First-principles data

orthorhombic plumbic oxide (space group Pnnm), at a pressure of 3 GPa by DFT (PBEsol) => mean atomic volume 14 A^3/atom; vs experiment: PbO2 (P42/mnm) at ambient pressure: volume 13.87 Å³/atom (diffraction)